- Ru4Pt4Sb (I41/amd): DFT (r2SCAN) volume 15.9 Å³ per atom
- Sr2LuSbO6 (P21/c): DFT (r2SCAN) volume 13.7 Å³ per atom
- I4 In1 Na1 (F222, orthorhombic): DFT-PBE volume 94.2 Å³ per atom [measured: I4 In1 Na1 (P21/c): volume 42.34 Å³/atom (diffraction)]
- Ce2 Eu1 O4 (Fd$\bar{3}$m, cubic): DFT (r2SCAN) volume 18.6 Å³ per atom
- Cr1 N2 W1 (Cmcm, orthorhombic): DFT (r2SCAN) volume 10.2 Å³ per atom
- KAuF6 (R-3m): DFT (r2SCAN) volume 15.1 Å³ per atom [measured: volume 14.83 Å³/atom (diffraction)]
- Cl8 Mn3 (C2/m, monoclinic): r2SCAN+rVV10 volume 23.0 Å³ per atom
- RbFeCl3 (I4132): DFT (r2SCAN) volume 24.7 Å³ per atom
- Co2 Ta1 Ti1 (Fm$\bar{3}$m, cubic): DFT-PBE volume 13.9 Å³ per atom
- Co1 Na6 O4 (P6$_{3}$mc, hexagonal): DFT (r2SCAN) volume 13.0 Å³ per atom
- Heusler Au2ZrIn (Fm-3m): DFT (r2SCAN) volume 19.4 Å³ per atom [measured: volume 19.05 Å³/atom (diffraction)]
- LaBiMn2O6 (Pmn21): DFT-PBE volume 12.2 Å³ per atom
- Ag2GeS3 (Cc): DFT (r2SCAN) volume 21.8 Å³ per atom [measured: Ag2GeS3 (Cmc21): volume 22.06 Å³/atom (diffraction)]
- rutile MnF$_{2}$: r2SCAN+U volume 13.2 Å³ per atom [measured: volume 13.11 Å³/atom (diffraction)]
- Cl6 Cs1 Nb2 Rb1 (Fm$\bar{3}$m, cubic): DFT (r2SCAN) volume 27.1 Å³ per atom
- beta-ZnC$_{2}$O$_{4}$: DFT (r2SCAN) volume 10.4 Å³ per atom
- Ac2MnTcO6 (Pmna): DFT (r2SCAN) volume 13.3 Å³ per atom
- O5 P1 W1 (Pnma, orthorhombic): r2SCAN+rVV10 volume 14.0 Å³ per atom [measured: O5 P1 W1 (Pna21): volume 13.67 Å³/atom (diffraction)]
- Cd1 Na2 O2 (Pbcn, orthorhombic): hybrid DFT (HSE06) volume 14.7 Å³ per atom
- Ba1 Cu2 Mg2 Sn2 (R$\bar{3}$m, rhombohedral): DFT (r2SCAN) volume 24.0 Å³ per atom
- Hg2CdO3 (Ama2): r2SCAN+rVV10 volume 15.4 Å³ per atom
- Mg3 P2 Te1 (P6$_{3}$22, hexagonal): r2SCANh volume 26.9 Å³ per atom
- Al2 Ba1 O4 (P6$_{3}$22, hexagonal): DFT-PBE volume 15.3 Å³ per atom [measured: volume 14.88 Å³/atom (diffraction)]
- As2 Ba1 Mn1 (Cmcm, orthorhombic): DFT (r2SCAN) volume 25.5 Å³ per atom
- Br6 Lu1 Rb2 Tl1 (Fm$\bar{3}$m, cubic): r2SCAN+rVV10 volume 39.4 Å³ per atom
- Hf1 O4 Pb1 (P2$_{1}$2$_{1}$2, orthorhombic): DFT (r2SCAN) volume 12.9 Å³ per atom
- Br2 Ca1 Cu2 Te1 (P$\bar{3}$m1, trigonal): HSEsol volume 26.6 Å³ per atom
- F5 Fe1 O1 Zr1 (Pmc2$_{1}$, orthorhombic): DFT-PBE volume 13.9 Å³ per atom
- α-VO(SO$_{4}$): r2SCAN+U volume 11.0 Å³ per atom [measured: volume 11.48 Å³/atom (diffraction)]
- Al1 Na1 S2 (I$\bar{4}$2d, tetragonal): r2SCAN+rVV10 volume 22.1 Å³ per atom
- Al2 Cr1 F8 Hg1 (Cmmm, orthorhombic): r2SCAN+U volume 15.0 Å³ per atom
- Fe3Ir2 (R-3m): DFT (r2SCAN) volume 13.2 Å³ per atom